Calculated properties

Calculations on NbBr5 [P-1] with LDA yield a volume of 27.9 Å³ per atom. In the lab, it shows a volume of 30.28 Å³/atom (215 K, diffraction).
Calculations on L10 FePt [P4/mmm] with rVV10 yield a volume of 14.3 Å³ per atom. Experimentally, it has a volume of 13.80 Å³/atom (diffraction).
With revPBE, we obtain for CsTi3Bi5 intermetallic [No. 191] a volume of 34.4 Å³ per atom.
Calculations on 1T-CrTe2 [No. 164] with r2SCAN+D4 yield a volume of 26.1 Å³ per atom.
Calculations on perovskite BaZrS3 [Pnma] with revPBE+D3 yield a volume of 24.3 Å³ per atom.
With RPBE, we obtain for B3 AlAs a volume of 24.0 Å³ per atom. In experiments on it, the volume is 22.67 Å³/atom (diffraction).
Calculations on H2Mg7O16Si4 [No. 5] with r2SCAN+D3 yield a volume of 9.2 Å³ per atom. Experimentally, H2Mg7O16Si4 (Pmma) has a volume of 9.28 Å³/atom (diffraction).
Calculations on olivine LiNiO4P with HSE06 yield a volume of 9.8 Å³ per atom. When LiNiO4P (Pnma) is measured, the volume is 9.81 Å³/atom (diffraction).
With r2SCAN+rVV10, we obtain for CeK2O8P2 [No. 141] a volume of 15.9 Å³ per atom. Experimentally, it has a volume of 15.86 Å³/atom (diffraction).
With OFR2, we obtain for the lead bismuth selenide Pb7Bi4Se13 [No. 12] a volume of 28.7 Å³ per atom. Experiment gives it a volume of 28.43 Å³/atom (100 K, diffraction).
With revPBE, we obtain for rock-salt CaS [Fm-3m] a volume of 24.0 Å³ per atom. Experimentally, it has a volume of 23.03 Å³/atom (diffraction).
With vdW-DF-cx, we obtain for hP12-B2W a volume of 9.2 Å³ per atom. As measured, B2W (P63/mmc) has a volume of 8.91 Å³/atom (diffraction).
Calculations on the potassium sulfide K2S [No. 225] with LAK yield a volume of 33.4 Å³ per atom. Experiment gives it a volume of 33.65 Å³/atom (diffraction).
With AFQMC, we obtain for the thorium oxide ThO2 [No. 225] (on the r2SCAN structure) (remark: in a supercell of 6 atoms, carried to the infinite crystal by the RPA) a volume of 14.7 Å³ per atom. In the lab, it shows a volume of 14.63 Å³/atom (diffraction).
Calculations on δ-S3Y2 with rVV10 yield a volume of 24.2 Å³ per atom. Measurements on S3Y2 (P21/m) find a volume of 23.57 Å³/atom (293 K, diffraction).
With r2SCAN+D3, we obtain for the tantalum chloride TaCl4 [No. 12] a volume of 24.5 Å³ per atom. In the lab, it shows a volume of 24.57 Å³/atom (diffraction).
Calculations on the iron oxide Fe4O5 [No. 63] with BLYP yield a volume of 10.3 Å³ per atom. When Fe4O5 (Cmcm) is measured, the volume is 9.94 Å³/atom (diffraction).
With BLYP, we obtain for Bi2Fe4O9 [Pbam] a volume of 14.6 Å³ per atom. When it is measured, the volume is 13.43 Å³/atom (diffraction).
Calculations on B11Ba4FO20 [No. 36] with HSE06 yield a volume of 12.2 Å³ per atom. As measured, it has a volume of 12.04 Å³/atom (296 K, diffraction).
With GGA-PBEsol, we obtain for layered perovskite Sr2RuO4 [I4/mmm] a volume of 13.3 Å³ per atom. When it is measured, the volume is 13.60 Å³/atom (diffraction).
With PBE0, we obtain for CCsNS [No. 62] a volume of 28.0 Å³ per atom. Experiment gives CCsNS (Pnma) a volume of 26.31 Å³/atom (diffraction).
Calculations on the palladium silicide Pd3Si [No. 62] with B3LYP yield a volume of 15.3 Å³ per atom.
With r2SCAN+D4, we obtain for B2 NiTi [No. 221] a volume of 13.3 Å³ per atom. Measurements on NiTi (P21/m) find a volume of 13.68 Å³/atom (diffraction).
With revPBE+D3, we obtain for monoclinic CLi2O3 a volume of 9.6 Å³ per atom. Experimentally, it has a volume of 9.73 Å³/atom (diffraction).